DFT results

According to the study of doping limits (r2SCAN+rVV10, against HSE06's band edges), orthorhombic ZnGeN2 has a n-type doping limit below the conduction-band bottom of 0.00 eV, a p-type doping limit above the valence-band top of 1.25 eV and a higher doping limit of 1.25 eV.

According to r²SCAN, Co2BeB2 [P4/mbm, No. 127] has a shear modulus of 141 GPa and a Young's modulus of 359 GPa.

At the an estimate of Ce³⁺'s light (PBEsol ΔSCF and a learned potential's force constants) level, KGdS2 [R-3m, No. 166] shows an estimated Stokes shift of Ce³⁺ of 0.21 eV and an estimated width of each of Ce³⁺'s two emission bands at 300 K of 183 meV.

According to r2SCAN+rVV10, the (210) surface plane of half-Heusler CaAuBi has a surface energy of 0.9 J/m2.

At the r2SCAN+rVV10 level, GaAlAsP [R3m] shows a density of 3.93 g/cm³, an energy above competing phases of 33 meV/atom and a cohesive energy of 3.90 eV/atom.

According to r²SCAN, the (10-10) surface plane of V4Al2CN [P-3m1, No. 164] has a work function of 4.2 eV.

According to G0W0 with spin-orbit coupling, Zr2SnO5 [Pmmn, No. 59] has a calculated band gap of 3.9 eV.

In the lab, LiGaGe (P63mc) shows a density of 4.84 g/cm³ (hexagonal, from lattice constants). According to r2SCAN+rVV10, LiGaGe [P63mc, No. 186] has a density of 4.90 g/cm³, an energy above competing phases of 6 meV/atom, a cohesive energy of 3.22 eV/atom and a states at Fermi level of 0.01 per eV per atom.

At the HSE06 level, BiInSeS2 [P21/m, No. 11] shows a net magnetic moment of 0.0 μB/atom.

At the r²SCAN level, Ca2CuSi3 [Fmmm, No. 69] shows a net magnetic moment of 0.0 μB/atom.

According to r2SCAN+rVV10, PdRh2Se4 [Fd-3m] has a net magnetic moment of 0.0 μB/atom.

According to r²SCAN, Be31CrO32 [Cm, No. 8] has a volume of 7 Å³/atom.